DFT results

Q: What does PBE give for Al3Co4Fe (Im-3m)?
A: The formation energy is -0.46 eV per atom.

Q: What does SevenNet-l3i5 (machine-learned potential) give for RuCo2 (P-3m1) (remark: not the ground state)?
A: The formation energy is 0.12 eV per atom.

Q: What does PBE give for the (110) surface of V2MnFe (P4/mmm) (6.0 Å film) (remark: doubtful)?
A: The net magnetic moment is 0.18 μB per atom.

Task: estimate the PBEsol+D3(BJ) result for a two-dimensional crystal of As2S3 (P2_1/c) (N = 2 layers).
Answer: ionization potential 5.73 eV

Q: What does r2SCAN give for the neutral In vacancy (site 1 of 4) in As3Ga2In4P3 (P1) (pure-element reservoirs, 24-atom supercell) (remark: doubtful)?
A: The formation energy is 4.05 eV.

Task: estimate the PBE+D4 result for the neutral B vacancy in wurtzite BP (36-atom supercell) (remark: doubtful: the moment doesn't fit the electron count, so bands are partly filled on this k-mesh).
Answer: calculated widest gap near the Fermi level 0.597 eV and calculated gap between filled and empty levels 0.000 eV
In experiments on undoped BP (F-43m), the band gap is 2.0 eV (300 K).

Task: estimate the PBE+D3(BJ) result for AgZn3 (Imm2).
Answer: density of states within about 0.4 eV of the Fermi level 0.212 states/eV per atom

Q: What does PBEsol give for the (100) surface of TlGaTe2 (I4/mcm) (12.5 Å film)?
A: The ionization potential is 5.14 eV.